PBE run on tetragonal CaMn2Ge2 [I4/mmm] finished: maximum local moment m_max = 2.94 Bohr magnetons, magnetization = 0.00 T, modulus of the electron spin polarization P(EF) = 0.0 %, energy of the lowest non-ferromagnetic order relative to the ferromagnetic state = -31 meV per magnetic atom; vs expt.: ordered moment 2.67 μB (for Mn, 2 K, neutron powder diffraction)
r²SCAN+rVV10 run on monoclinic Au2ReCl6 [P2_1/c] finished: maximum local moment m_max = 1.54 Bohr magnetons, magnetization = 0.00 T, modulus of the electron spin polarization P(EF) = 0.0 %, energy of the lowest non-ferromagnetic order relative to the ferromagnetic state = -35 meV per magnetic atom
r²SCAN+rVV10 run on Cu2ZnO4 [Fd-3m] finished: maximum local moment m_max = 1.04 Bohr magnetons, magnetization = 0.67 T, energy of the lowest non-ferromagnetic order relative to the ferromagnetic state = 3 meV per magnetic atom
r2SCAN run on YMnCo4 [P6/mmm] finished: maximum local moment m_max = 3.28 Bohr magnetons, magnetization = 1.29 T, modulus of the electron spin polarization P(EF) = 60 %, energy of the lowest non-ferromagnetic order relative to the ferromagnetic state = 98 meV per magnetic atom
r²SCAN+rVV10 run on tetragonal Rb2TaBr6 [I4/mmm] finished: maximum local moment m_max = 0.59 Bohr magnetons, magnetization = 0.00 T, energy of the lowest non-ferromagnetic order relative to the ferromagnetic state = -8 meV per magnetic atom
r²SCAN+U run on orthorhombic TiV2O4 [Imma] finished: maximum local moment m_max = 2.10 Bohr magnetons, magnetization = 0.45 T, energy of the lowest non-ferromagnetic order relative to the ferromagnetic state = -43.4 meV per magnetic atom
r2SCAN run on defect chalcopyrite CoGa2S4 finished: maximum local moment m_max = 2.34 Bohr magnetons, magnetization = 0.00 T, energy of the lowest non-ferromagnetic order relative to the ferromagnetic state = -9 meV per magnetic atom
r²SCAN+U run on Cs2LiMoF5 [P4/mmm] finished: maximum local moment m_max = 2.05 Bohr magnetons, magnetization = 0.00 T, energy of the lowest non-ferromagnetic order relative to the ferromagnetic state = -126 meV per magnetic atom
HSE06 run on tetragonal RbMnAs [P4/nmm] finished: maximum local moment m_max = 4.36 Bohr magnetons, magnetization = 0.00 T; vs expt.: ordered moment 4.05 μB (powder, for Mn, 10.6 K, neutron diffraction)
r2SCAN run on NiAs-type CrSb finished: maximum local moment m_max = 3.24 Bohr magnetons, magnetization = 0.00 T, modulus of the electron spin polarization P(EF) = 0.0 %, energy of the lowest non-ferromagnetic order relative to the ferromagnetic state = -80 meV per magnetic atom; vs expt.: ordered moment 2.7 μB (for Cr, 298 K, neutron diffraction)
r2SCAN run on rhombohedral Sr2Gd2O5 [R-3m] finished: maximum local moment m_max = 6.83 Bohr magnetons, magnetization = 0.00 T, energy of the lowest non-ferromagnetic order relative to the ferromagnetic state = -4 meV per magnetic atom
r²SCAN+U run on monoclinic CoF3 [C2/c] finished: maximum local moment m_max = 3.11 Bohr magnetons, magnetization = 0.00 T, energy of the lowest non-ferromagnetic order relative to the ferromagnetic state = -130 meV per magnetic atom; vs expt.: CoF3 (rhombohedral VF3 type, R-3c): ordered moment 4.4 μB (for Co, neutron diffraction)
LDA run on hexagonal GdMoC2 [P6_3/mmc] finished: maximum local moment m_max = 6.86 Bohr magnetons, magnetization = 0.00 T, modulus of the electron spin polarization P(EF) = 0.0 %, energy of the lowest non-ferromagnetic order relative to the ferromagnetic state = -4 meV per magnetic atom
r²SCAN+U run on 12R-Cs2NaCrF6 (remark: the magnetic order is undecided) finished: maximum local moment m_max = 2.42 Bohr magnetons, magnetization = 0.21 T, energy of the lowest non-ferromagnetic order relative to the ferromagnetic state = 0.0 meV per magnetic atom
r²SCAN+U run on tetragonal GaCrWO6 [P-42_1m] (remark: the magnetic order is undecided) finished: maximum local moment m_max = 2.42 Bohr magnetons, magnetization = 0.37 T, energy of the lowest non-ferromagnetic order relative to the ferromagnetic state = 0.0 meV per magnetic atom
r2SCAN run on trigonal Na2MnF4 [P-3] (remark: the magnetic order is undecided) finished: maximum local moment m_max = 4.21 Bohr magnetons, magnetization = 0.21 T, energy of the lowest non-ferromagnetic order relative to the ferromagnetic state = -22 meV per magnetic atom
r2SCAN run on tetragonal ordered MnGa0.8Al0.2 [P4/mmm] finished: maximum local moment m_max = 3.45 Bohr magnetons, magnetization = 0.00 T, modulus of the electron spin polarization P(EF) = 0.0 %, energy of the lowest non-ferromagnetic order relative to the ferromagnetic state = -66 meV per magnetic atom
r²SCANh run on LiNi2O4 spinel finished: maximum local moment m_max = 0.59 Bohr magnetons, magnetization = 0.00 T, energy of the lowest non-ferromagnetic order relative to the ferromagnetic state = -1 meV per magnetic atom
PBE run on orthorhombic SrTcO3 [Pnma] finished: maximum local moment m_max = 1.28 Bohr magnetons, magnetization = 0.00 T, energy of the lowest non-ferromagnetic order relative to the ferromagnetic state = -260 meV per magnetic atom; vs expt.: ordered moment 2.13 μB (for Tc, at a low temperature)
r2SCAN run on orthorhombic Cs2KU2Si4O14 [Cmmm] (remark: the magnetic order is undecided) finished: maximum local moment m_max = 1.25 Bohr magnetons, magnetization = 0.09 T, modulus of the electron spin polarization P(EF) = 100 %
r2SCAN run on orthorhombic CaLa3Co3C3 [Imm2] finished: maximum local moment m_max = 1.48 Bohr magnetons, magnetization = 0.00 T, modulus of the electron spin polarization P(EF) = 2 %, energy of the lowest non-ferromagnetic order relative to the ferromagnetic state = -85.4 meV per magnetic atom
r²SCAN+U run on monoclinic FeCrSiO5 [C2/c] finished: maximum local moment m_max = 4.01 Bohr magnetons, magnetization = 0.26 T, energy of the lowest non-ferromagnetic order relative to the ferromagnetic state = -95.7 meV per magnetic atom
r2SCAN run on monoclinic ZnNiS2 [Pc] finished: maximum local moment m_max = 1.37 Bohr magnetons, magnetization = 0.00 T, modulus of the electron spin polarization P(EF) = 0.0 %, energy of the lowest non-ferromagnetic order relative to the ferromagnetic state = -86 meV per magnetic atom
r2SCAN run on orthorhombic Fe2ZnAl5 [Pnnm] finished: maximum local moment m_max = 1.59 Bohr magnetons, magnetization = 0.28 T, modulus of the electron spin polarization P(EF) = 49 %, energy of the lowest non-ferromagnetic order relative to the ferromagnetic state = 6 meV per magnetic atom
r2SCAN run on monoclinic NaLaNbMoO6 [P2_1] finished: maximum local moment m_max = 1.43 Bohr magnetons, magnetization = 0.00 T, energy of the lowest non-ferromagnetic order relative to the ferromagnetic state = -80 meV per magnetic atom
r²SCAN+U run on monoclinic Fe2V2O5F3 [Pm] finished: maximum local moment m_max = 3.69 Bohr magnetons, magnetization = 0.00 T, energy of the lowest non-ferromagnetic order relative to the ferromagnetic state = -36 meV per magnetic atom
r²SCAN+rVV10 run on tetragonal PuOI [P4/nmm] (remark: the magnetic order is undecided) finished: maximum local moment m_max = 4.32 Bohr magnetons, magnetization = 0.00 T, energy of the lowest non-ferromagnetic order relative to the ferromagnetic state = 0.0 meV per magnetic atom
r2SCAN run on tetragonal SrNiH2O [P4/mmm] finished: maximum local moment m_max = 1.13 Bohr magnetons, magnetization = 0.00 T, energy of the lowest non-ferromagnetic order relative to the ferromagnetic state = -280 meV per magnetic atom
r2SCAN run on tetragonal ZrVH4 [P4/mmm] finished: maximum local moment m_max = 1.43 Bohr magnetons, magnetization = 0.47 T, modulus of the electron spin polarization P(EF) = 1 %, energy of the lowest non-ferromagnetic order relative to the ferromagnetic state = 83.2 meV per magnetic atom
r2SCAN run on monoclinic Pb2LuOsO6 [P2_1/c] finished: maximum local moment m_max = 1.31 Bohr magnetons, magnetization = 0.00 T, energy of the lowest non-ferromagnetic order relative to the ferromagnetic state = -73 meV per magnetic atom
r²SCAN+U run on orthorhombic BaVO3 [Cmc2_1] (remark: the magnetic order is undecided) finished: maximum local moment m_max = 0.73 Bohr magnetons, magnetization = 0.13 T, energy of the lowest non-ferromagnetic order relative to the ferromagnetic state = 0.0 meV per magnetic atom
r²SCAN+rVV10 run on orthorhombic CrSbTe3 [Pnma] finished: maximum local moment m_max = 3.17 Bohr magnetons, magnetization = 0.00 T, energy of the lowest non-ferromagnetic order relative to the ferromagnetic state = -3 meV per magnetic atom